Computed values

* As1 Mg2 Rb1 S1 in #119: PBE+D3(BJ)+U (remark: doubtful) total (electronic + ionic) dielectric constant 9.3
* Ge1 Si1 in #160: PBE (remark: doubtful) total (electronic + ionic) dielectric constant 14.9
* matlockite-type BaHCl: PBE total (electronic + ionic) dielectric constant 9.7
* cubic SrF2 in Fm-3m: r2SCAN total (electronic + ionic) dielectric constant 6.6; vs experiment: static permittivity = 6.48
* tetragonal SnF₂: PBEsol total (electronic + ionic) dielectric constant 17.4
* LiNO3 in R3m: PBE total (electronic + ionic) dielectric constant 7.1
* Al1 In1 N2 in #166, lattice parameters set to ScInN₂ values: PBEsol (remark: doubtful) total (electronic + ionic) dielectric constant 111.5
* Mg4 Se1 Te3 in #6: r2SCAN total (electronic + ionic) dielectric constant 7.3
* Cd3 S4 Zn1 in #215, +1% biaxial (001) strain at constant perpendicular cell length: PBEsol (remark: doubtful) total (electronic + ionic) dielectric constant 10.0
* GaAlAs2 in P-4m2, -1.5% biaxial strain in the (001) plane: PBEsol (remark: doubtful) total (electronic + ionic) dielectric constant 13.5
* rock-salt MgO, (111) in-plane biaxial strain of +0.8%: PBE total (electronic + ionic) dielectric constant 11.2; vs experiment: unstrained MgO (periclase, Fm-3m): static permittivity = 9.65 (at 1 MHz)
* Al2 Ga1 In1 N4 in #82, external pressure of 7.5 GPa: PBEsol total (electronic + ionic) dielectric constant 9.6
* In1 N4 Sc2 Y1 in #10, uniaxial strain ∥ [001]: -0.5%: PBE (remark: doubtful) total (electronic + ionic) dielectric constant 57.3
* AlAs in F-43m, on the lattice of AlP: PBE total (electronic + ionic) dielectric constant 10.6; vs experiment: unstrained AlAs (F-43m): static permittivity = 10.06 (300 K, derived from the measured refractive index)
* cassiterite (SnO₂): LDA (remark: doubtful) total (electronic + ionic) dielectric constant 11.8; vs experiment: static permittivity = 13 (298 K)
* NaH in Fm-3m: PBE total (electronic + ionic) dielectric constant 10.0